DFT results

| Crystal | Space group | Case | Method | Remark | Result | measured |
|---|---|---|---|---|---|---|
| ordered GeSe₀.₂₅Te₀.₇₅ | Pmc2₁ | - | r2SCAN+rVV10 | - | V/N 26.3 Å³ per atom | - |
| Al₄SiC₄ | P6₃mc | -2% biaxial strain in the (0001) plane | r2SCAN-L | - | V/N 10.8 Å³ per atom | unstrained Al4SiC4 (P63mc): volume = 11.20 Å³/atom (298 K, diffraction) |
| Ba₃Nb₂ZrO₉ | P3̄m1 | - | SevenNet-0 (machine-learned potential) | - | lowest zone-center optical phonon frequency (negative if imaginary) 83.20 cm⁻¹ | - |
| Fe₂CoMn₃ | P2/m | - | PET-OMat-S (machine-learned potential) | - | V/N 10.9 Å³ per atom | - |
| Y3Rh2PtIn3 | P-62m | - | r2SCAN | - | density 8.728 g/cm^3; avg. NN distance rNN 2.864 angstrom; a 7.527 angstrom; lattice parameter c 3.924 angstrom; ⟨dNN⟩ (Pt site, 6-fold coordination) 2.774 angstrom | - |
| Zn₈S₆TeSe | Pm | - | SevenNet-0 (machine-learned potential) | - | lowest zone-center optical phonon frequency (negative if imaginary) 58.54 cm⁻¹ | - |
| chalcopyrite CdSnAs₂ | - | +1.5% biaxial strain in the (001) plane | r2SCAN | - | a 6.237 angstrom; lattice parameter c 11.82 angstrom; density 5.505 g/cm^3; avg. NN distance rNN 2.644 angstrom; shortest bond length from Cd to its first coordination sphere 2.676 angstrom; longest Cd–neighbour distance in the first coordination sphere 2.676 angstrom | unstrained CdSnAs2 (I-42d): a = 6.093 Å; unstrained CdSnAs2 (chalcopyrite, I-42d): density = 5.71 g/cm³ (298 K) |
| La2AsN | R-3m | - | HSEsol | doubtful: it includes the strain energy of another functional's geometry | ΔE vs. P4/mmm order -246.2 meV/atom | - |
| Mn₃AsCl₂Br | Pm | - | PBEsol | - | DOS within ~0.2 eV of EF 0.667 states/eV per atom; spin polarization ratio near the Fermi energy -88.67 %; largest on-site spin moment 4.302 μB | - |
| MgZnSn2O6 | R3 | - | r2SCAN | - | directionally averaged hole effective mass (harmonic mean) 1.876 mₑ | - |
| Sn₅SSe₃Te | I4mm | -1% uniaxial strain along [001] | HSE06 | doubtful: the gap is so narrow that the bands may be crossed or inverted | calculated direct band gap 0.199 eV | - |
| SnPt2SSe5 | P3m1 | +1% biaxial strain in the (0001) plane | r2SCAN+D3(BJ) | - | a 3.768 angstrom; lattice parameter c 16.40 angstrom; density 7.706 g/cm^3; avg. NN distance rNN 2.559 angstrom; shortest bond length from Sn to its first coordination sphere 2.608 angstrom; longest Sn–neighbour distance in the first coordination sphere 2.694 angstrom | - |
| Cs₂NpCl₆ | Fm3̄m | - | PET-OMat-S+D3(BJ) (machine-learned potential) | - | compression modulus 12 GPa | - |
| PbO2 | Pnma | -1.5% biaxial strain in the (010) plane | AM05 | doubtful: the average over energy may be far from the value at the Fermi level itself, and can even change the other way | DOS within ~0.4 eV of EF 0.528 states/eV per atom | - |
| Zr₄CoRh₅Sn₄ | Pm | - | HSE06 | doubtful: the average over energy may be far from the value at the Fermi level itself, and can even change the other way | DOS within ~0.4 eV of EF 0.231 states/eV per atom | - |
| FePt3 | R-3m | on the lattice of MoPt3 | EAM (force field) | - | G_VRH 40.06 GPa; polycrystalline Young's modulus (Hill) 111.1 GPa; C11 235.6 GPa; C12 143.4 GPa; C13 125.3 GPa; C33 215.4 GPa | - |